Calculated properties

compound	symmetry	case	experiment	method	remark	result
Zn2SeTe	P3m1	-	ZnSe0.5Te0.5 (alloy, F-43m): band gap = 2.3 eV	LAK	-	theoretical smallest direct gap 1.156 eV
B1 silver bromide	-	under biaxial strain of +1% in the (111) plane, other dimensions fixed	unstrained AgBr (phase not stated): smallest direct gap = 4.44 eV (4.2 K, exciton peak plus binding energy, optical absorption)	r2SCAN	-	theoretical smallest direct gap 3.090 eV
GeAsSe	-	ultrathin sheet, uniaxial strain of -1% in the sheet plane, transverse to the shortest primitive vector	-	PBE	-	ionization potential 5.7 eV
lutetium nickel borocarbide (LuNi2B2C)	I4/mmm	-	a = 3.472 Å (298 K)	PBEsol	-	lattice constant a 3.431 Å; lattice constant c 10.47 Å; density 8.783 g/cm³; mean distance to the nearest neighbour 1.834 Å
GaBAs2	P-4m2	-	-	PBEsol	-	mean electron mass 0.24 electron masses
Sc2InY2N5	Immm	-	-	vdW-DF-cx	-	theoretical band gap 0.5 eV
CrN	P63/mmc	-	-	r2SCAN	-	density of states within about 0.2 eV of the Fermi level 0.660 states/eV per atom
HfTi2SiO8	Pmmm	7.5 GPa	-	r2SCAN	-	volume 10 Å³ per atom
CuAu-I ordered InGaAs2	P-4m2	+1.5% uniaxial strain along [110]	-	PBE	-	lowest optical phonon at the zone centre (negative if imaginary) 59.49 cm⁻¹
wurtzite aluminum nitride	P63mc	+1% uniaxial strain parallel to [11-20]	AlN (F-43m): highest zone-centre phonon = 646 cm⁻¹ (film, infrared spectroscopic ellipsometry)	PBEsol	without LO-TO splitting	top optical phonon 712 cm⁻¹
Zr2WMoN4	Cm	-	-	PBEsol	-	volume 11 Å³ per atom
alpha-zirconium monosilicide	-	under biaxial strain of -1.6% in the (001) plane	unstrained ZrSi (B27, Pnma): band gap = 0 eV (metallic, no gap)	PBEsol	-	theoretical band gap 0.0 eV
Sc3GaO6	R3	-	-	vdW-DF	-	mean electron mass 1.91 electron masses
Nb2VN3	Immm	3 GPa	-	PW91	-	density of states within about 0.2 eV of the Fermi level 0.564 states/eV per atom; spin polarisation near the Fermi level 21.50 %; largest spin moment on one atom 0.984 μB
Cu2SnMoS6	R3	-	-	PBE	-	energy of formation -0.3 eV per atom
HfNbWC3	P3m1	-	-	WC	-	theoretical band gap 0.0 eV